Calculated properties

- (110)-oriented vacancy-ordered double perovskite Cs2SnCl6 surface, thickness t = 7.3 Å: PBEsol average nearest-neighbour interatomic distance 2.679 Å, height difference between the highest and lowest nuclei in the film 6.931 Å, shortest interatomic distance 2.419 Å
- (001)-oriented FeB-type MnB surface [Pnma], thickness t = 6.1 Å: PBEsol (remark: doubtful) electronic density of states near the Fermi level (within about 0.2 eV) 0.752 states/eV per atom
- Ga4TeSe2S [P3m1], neutral gallium-on-selenium antisite (Ga_{Se}) (site 1 of 2), 32-atom cell, chemical potentials of the pure elements: LDA (remark: doubtful: it includes the strain energy of another functional's geometry) defect formation energy 2.78 eV
- CoCu [C2/m]: PET-OMat-S (machine-learned potential) volume 11.3 A^3/atom
- Zr6CoInSb [P-62m]: MACE-MPA-0 (machine-learned potential) GH 47.52 GPa, E_Hill 124.2 GPa, elastic stiffness coefficient c11 175.4 GPa, elastic stiffness coefficient c12 77.53 GPa, elastic stiffness coefficient c13 85.70 GPa, elastic stiffness coefficient c33 124.7 GPa
- Al4P3As [R3m]: LDA reciprocal of the direction-averaged inverse hole effective mass 0.330 m0
- calcite-type InBO3, nitrogen-on-oxygen substitution (N_{O}), 16.7% N-doped: r2SCAN (remark: doubtful) maximum spin magnetic moment on a single atom 0.604 Bohr magnetons
- InGaSe2 [R3m], sheet, 4 layers: LDA cleavage energy 0.16 J m⁻²
- SiGeO4 [P-4m2]: rev-vdW-DF2 a 2.939 Å
- InAl4Sb5 [P1], neutral antimony vacancy (V_{Sb}) (site 3 of 5), 30-atom cell, chemical potentials of the pure elements: r2SCAN (remark: doubtful: it includes the strain energy of another functional's geometry) defect formation energy 3.29 eV
- Ga2SeS [R3m], 2D sheet, 3 monolayers: optB88-vdW (remark: doubtful) electron affinity χ 4.69 eV
- (110)-oriented RuCoSi2 surface [P4/mmm], thickness t = 8.1 Å: PBEsol γ_surf 1.40 J m⁻²
- Ga2AlN3 [P3m1], (11-20) surface, 4.7 Å film: HSE06@PBE theoretical smallest direct gap 2.658 eV [experiment: Ga2AlN3 (alloy, P63mc): band gap 4.09 eV (film, photoluminescence peak)]
- BaSr4 [R-3m]: r2SCAN ΔEf 0.01 eV per atom
- Ga2YAl2N5 [Cm]: PBEsol reciprocal of the direction-averaged inverse hole effective mass 0.647 m0
- (11-20)-oriented InGaNAs surface [P3m1], thickness t = 7.5 Å: LDA (remark: doubtful: it includes the strain energy of another functional's geometry) γ_surf 0.65 J m⁻²